At the r2SCAN+rVV10 level, Y<sub>2</sub>SbO<sub>5</sub> (space group I4mm) shows a V/N of 14.5 A^3/atom.
According to revTPSS, HfMnP (space group Pnma) has a net spin moment of 0.64 μB/atom. Experiment gives it a saturation moment per atom of 0.6667 μB (orthorhombic TiNiSi-type, 2 K, magnetometry).
According to r2SCAN+rVV10, HfZrSnO5 (space group Pnma) has a density ρ of 7.41 g/cc, a formation energy with respect to competing phases of 73 meV atom⁻¹ and a cohesive energy per atom of 6.97 eV per atom.
According to r2SCAN+U, Al2Mo4O9 (space group P321) has a V/N of 10.7 A^3/atom.
According to a photovoltaic cell's simulation (drift-diffusion, with HSE06's gap and AMSET on r2SCAN's bands), chalcopyrite MgGeP<sub>2</sub> (light: 450, lifetime: 1, gap: HSE06, bands: semilocal) has a power conversion efficiency under 450 nm laser illumination of 43.8 %, an open-circuit voltage under 450 nm laser illumination of 1.56 V, a short-circuit responsivity under a 450 nm laser of 345 mA/W and a fill factor under 450 nm laser illumination of 81 %.
According to r2SCAN, Pt<sub>3</sub>AgO (space group Pm) has a net spin moment of 0.00 μB/atom.
At the r2SCAN level, Ti4B2C3 (space group P-3m1) (no spin) shows a density ρ of 4.78 g/cc, a cohesive energy per atom of 7.00 eV per atom and a density of states at the Fermi level of 0.135 per eV per atom.
At the HSE06 level, SrLaYHfO<sub>6</sub> (space group P2<sub>1</sub>) shows a theoretical band gap of 6.29 eV.
According to r2SCAN, CaFe2(CO3)4 (space group P-1) has a max. atomic moment of 3.94 μ_B, a μ_0M_s of 0.00 T and an energy of the lowest non-ferromagnetic order relative to the ferromagnetic state of -22 meV per magnetic atom.
At the r2SCAN level, Hf<sub>2</sub>NbO<sub>6</sub> (space group P2<sub>1</sub>/c) shows a density ρ of 8.68 g/cc, a formation energy with respect to competing phases of 27 meV atom⁻¹ and a cohesive energy per atom of 7.46 eV per atom.
According to r2SCAN, La<sub>3</sub>Fe<sub>4</sub>Sn<sub>13</sub> (space group Pm-3n) has a net spin moment of 0.00 μB/atom.
At the r2SCAN+U level, CaYF<sub>5</sub> (space group P2<sub>1</sub>/c) shows a density ρ of 4.09 g/cc.
According to r2SCAN, Cu3ScO6 (space group C2/c) has a theoretical band gap of 0.55 eV.
At the HSE06 level, Rb<sub>2</sub>LiSc<sub>3</sub>S<sub>6</sub> (space group P-3m1) shows a theoretical band gap of 2.68 eV.
According to r2SCANh, Cs3Bi2Cu3S6 (space group C2/m) has a formation enthalpy of -0.78 eV per atom.
According to r2SCAN, FeCo<sub>3</sub>Rh<sub>4</sub>Si<sub>4</sub> (space group Pm) has a density ρ of 8.59 g/cc, a formation energy with respect to competing phases of 113 meV atom⁻¹, a cohesive energy per atom of 5.47 eV per atom and a density of states at the Fermi level of 0.47 per eV per atom.
According to r2SCAN, Sc<sub>7</sub>Zr<sub>2</sub>S<sub>11</sub> (space group P-1) has a net spin moment of 0.00 μB/atom.
At the r2SCAN+rVV10 level, YPSe<sub>3</sub> (space group Pc) shows a theoretical band gap of 1.11 eV.
According to HSE06, SnNbO<sub>3</sub>F (space group Pna2<sub>1</sub>) has a theoretical E<sub>g</sub>^dir of 2.07 eV, a density ρ of 5.17 g/cc and a formation energy with respect to competing phases of 51 meV atom⁻¹.
At the r2SCAN level, ordered Sr<sub>0.5</sub>Ca<sub>0.5</sub>GeO<sub>3</sub> (space group Pmn2<sub>1</sub>) shows a formation enthalpy of -2.44 eV per atom.
At the r2SCAN level, MgSc2ZrO6 (space group R3) shows an incompressibility of 173 GPa.
At the HSE06 level, Cs2FeVS4 (space group F222) shows a HSE06-calculated average altermagnetic (AM) splitting of opposite-spin bands of 0.075 eV.
At the r2SCAN+U level, Fe3MoO6 (space group Cm) shows a V/N of 11.7 A^3/atom.
At the PBEsol level, Zr<sub>8</sub>CoNi<sub>5</sub>Pd<sub>3</sub>Pb<sub>8</sub> (space group R3m) shows a V/N of 19.7 A^3/atom.
At the r2SCAN level, Ca2AlOsO6 (space group P21/c) shows a net spin moment of 0.00 μB/atom.
According to r2SCAN, Ta<sub>6</sub>GeBi (space group P-1) has a theoretical band gap of 0.00 eV.
According to r2SCAN, Bi<sub>2</sub>IrO<sub>6</sub> (space group R3) has a shear modulus of 30 GPa and an elastic modulus of 76 GPa.
At the r2SCAN, at 300 K with vibrations level, ZrO<sub>2</sub> (space group P4<sub>2</sub>/nmc) shows an equilibrium volume at 300 K (r2SCAN + phonons) of 11.45 A^3/atom. Experimentally, ZrO2 (P42/nmc) has a volume of 11.16 Å³/atom (diffraction).
At the r2SCAN+rVV10 level, Co<sub>3</sub>Ag<sub>3</sub>Sb<sub>4</sub> (space group Pm) (remark: the magnetic order is undecided) shows a net spin moment of 0.00 μB/atom.
According to r2SCAN+U, ScVO<sub>3</sub> (space group P6<sub>3</sub>mc) has a theoretical E<sub>g</sub>^dir of 0.46 eV.
According to r2SCAN, Pt2CuAl (space group I4/mmm) has a V/N of 13.8 A^3/atom.
According to evGW0 from r2SCAN, Hf2ON2 (space group Immm) has a smallest direct gap from eigenvalue self-consistent GW0 of 2.20 eV.